First-principles data

When undoped LaNbO4 (monoclinic fergusonite, C2/c) is measured, the band gap is 4.35 eV (powder, UV-vis diffuse reflectance). PBEsol gives a substitutional ruthenium impurity at the niobium site (RuNb) in fergusonite lanthanum niobate (25% Ru) a theoretical widest gap in the density of states around EF of 1.228 eV and a theoretical HOMO-LUMO gap of 0.000 eV.
LDA gives the ordered Hg0.2Zn0.8Te(100) surface (Imm2) (6.5 Å film) an ionization potential (IP) of 5.34 eV.
r2SCAN+rVV10 predicts that hexagonal strontium nickelate has a V/N of 11.7 A^3/atom.
r²SCAN predicts that a substitutional silicon impurity at the antimony site (SiSb) (next to 3 Ag) in Ba2AgAuSb2 (P-6m2) (1 in 8) has a substitution energy E_sub of 1.76 eV.
PBEsol+SOC predicts that the ScTiNi(10-10) surface (P-62m) (3.6 Å film) has a magnetization M of 0.26 μB/atom.
MVS gives a substitutional aluminum impurity at the cobalt site (AlCo) in ThCr2Si2-type NpCo2Si2 (25% Al) (remark: not the ground state) a DOS near EF (about ±0.4 eV) of 0.817 states/eV per atom, a near-EF spin polarization of 3.79 %, a total spin moment ms of the cell of 8.735 Bohr magnetons and a largest atomic spin magnetic moment of 3.339 Bohr magnetons.
MEAM (force field) gives Ti6Ni7 (R-3m) a softest optical mode frequency at q = 0 (negative if unstable) of 83.15 cm^-1.
r2SCAN+rVV10 gives the (010) surface of Co6GaAl5 (Cmmm) (12.0 Å film) a work function φ of 5.00 eV.
PBEsol predicts that a neutral nickel-on-silver antisite defect (NiAg) in CoNi2AgAl4 (P4/mmm) (32-atom cell) (remark: doubtful) has a total spin moment ms of the cell of 1.754 Bohr magnetons.
Experiment gives undoped PbTe (NaCl type, Fm-3m) a band gap of 0.29 eV (at L). M06-2X predicts that a substitutional zinc impurity at the lead site (ZnPb) in altaite (lead telluride) (1 in 16) has a theoretical widest gap in the density of states around EF of 3.762 eV and a theoretical HOMO-LUMO gap of 3.762 eV.
HSE06 gives the MoPd3(11-20) surface (R-3m) (11.0 Å film) a theoretical band gap of 0.00 eV.
TM gives O substituting for P (site 2 of 2) in Ga4NP2As (Cm) (1 in 8) (remark: doubtful: it includes the strain energy of another functional's geometry) a substitution energy E_sub of -1.25 eV.
PBEsol gives Pt12Ni3Cu (P4/mmm) an a of 3.832 Å and a c of 15.29 Å.
PET-OMat-S (machine-learned potential) predicts that a substitutional gallium impurity at the copper site (GaCu) in CoPtPdCu (P4mm) (1 in 8) has a substitution energy E_sub of -1.19 eV.
HSE06 predicts that a substitutional magnesium impurity at the zinc site (MgZn) (site 1 of 3) in CaZn11 (I41/amd) (1 in 22) has a DOS near EF (about ±0.4 eV) of 0.180 states/eV per atom.
PBEsol gives a substitutional antimony impurity at the titanium site (SbTi) (site 1 of 2) in 6H-barium titanate (1 in 6) (remark: doubtful) a total spin moment ms of the cell of 0.199 Bohr magnetons and a largest atomic spin magnetic moment of 0.077 Bohr magnetons.